Crystal, Symmetry, Case, observed, Method, Remark, Result
trigonal Al₂PAs, P3m1, -, -, PBE, -, volume 22.2 Å³ per atom
Y2GeSiO7, Cm, -, -, WC, -, mean electron mass 0.47 electron masses
monoclinic Sc₇InN₈, C2/m, uniaxially strained by +2.25% along [010], -, PBE, -, mean electron mass 0.30 electron masses
trigonal GeSi₅, P3m1, under 1 GPa, -, Tersoff (force field), without LO-TO splitting, top optical phonon 532 cm⁻¹
monoclinic VPtSe₂Te₂, Pm, -, -, LDA, doubtful: it includes the strain energy of another functional's geometry, energy of formation -0.38 eV per atom
cadmium selenide (CdSe), -, 2D slab, -, PBEsol, -, electron affinity 4.69 eV
PbSnCl4, R-3m, -, -, rev-vdW-DF2, -, shear modulus (Hill average) 7.70 GPa; Young's modulus (Hill average) 20.28 GPa; elastic constant C11 37.98 GPa; elastic constant C12 17.57 GPa; elastic constant C13 15.34 GPa
monoclinic hafnium silicate (HfSiO₄), P2, [001]–[010] shear strain: +3%, -, PBEsol, -, mean distance to the nearest neighbour 1.709 Å; shortest distance from O to its first shell of neighbours 1.617 Å; longest distance from O to its first shell of neighbours 1.935 Å
tetragonal barium molybdate, -, -, "optical gap 4.47 eV (scheelite, powder, ball-milled 30 min at 850 rpm, crystallite size 27 nm, UV-Vis absorption)", HSE06@PBE, -, calculated smallest direct gap 5.866 eV
V6BC3, Amm2, -, -, PBEsol, -, volume 9.1 Å³ per atom
orthorhombic Lu₂In₃Sn₃, Pmm2, -, -, PET-OMAD-S (machine-learned potential), -, lowest optical phonon at the zone centre (negative if imaginary) 45.81 cm⁻¹
InB3N4, Imm2, at 3 GPa, -, optB88-vdW, -, calculated smallest direct gap 1.081 eV
rhombohedral Zr₃NbC₄, R-3m, -, -, PW91, doubtful: it includes the strain energy of another functional's geometry, energy of formation -0.88 eV per atom
cubic AlCNi₃, Pm-3m, -2.25% isotropic strain within the (001) plane, -, PBEsol, -, "density of states within about 0.2 eV of the Fermi level 0.395 states/eV per atom; energy relative to the unstrained cell 16.37 meV/atom; mean in-plane stress, positive in tension -11.78 GPa"
cubic Ba₂TiSnO₆, Fm-3m, +1.6% isotropic strain within the (001) plane, -, PBEsol, -, lowest optical phonon at the zone centre (negative if imaginary) 105.8 cm⁻¹; mean electronic relative permittivity 5.359; long-wavelength refractive index (mean over directions) 2.315; birefringence (extraordinary less ordinary index) 0.002
monoclinic Pt₅S₄, P2₁/c, -, -, r2SCAN, -, density 12.06 g/cm³; mean distance to the nearest neighbour 2.357 Å; lattice constant a 6.434 Å; lattice constant b 4.488 Å; lattice constant c 10.74 Å; β of the conventional cell 101.6 °
trigonal MoSSe, P-3m1, -, "MoSSe (P3m1): optical gap 1.68 eV (film, 1 layer, photoluminescence)", HSE06@PBE, -, calculated band gap 1.05 eV
rhombohedral RuAu₄, R-3m, +1.5% isotropic strain within the (0001) plane, -, PBE, -, calculated band gap 0.00 eV
AuPb2Si2, Aea2, -, -, SevenNet-0 (machine-learned potential), -, lowest optical phonon at the zone centre (negative if imaginary) 24.56 cm⁻¹
HfNiZn5, P4/mmm, -, -, MACE-MPA-0 (machine-learned potential), -, lowest optical phonon at the zone centre (negative if imaginary) 77.39 cm⁻¹
orthorhombic Ga₃AlAs₂Sb₂, Pmm2, -, -, PBE, -, volume 26.9 Å³ per atom
tetragonal InGa₂N₃, I-4m2, uniaxially strained by -1% along [001], -, PET-OMat-S (machine-learned potential), without LO-TO splitting, top optical phonon 617 cm⁻¹
hexagonal zinc telluride, P6₃mc, +3% isotropic strain within the (0001) plane, -, PBEsol, -, strain normal to the (0001) plane -1.563 %
trigonal Cu₂ZnSnO₄, P-3m1, -, -, PBEsol, -, density of states within about 0.2 eV of the Fermi level 0.563 states/eV per atom; largest spin moment on one atom 0.003 μB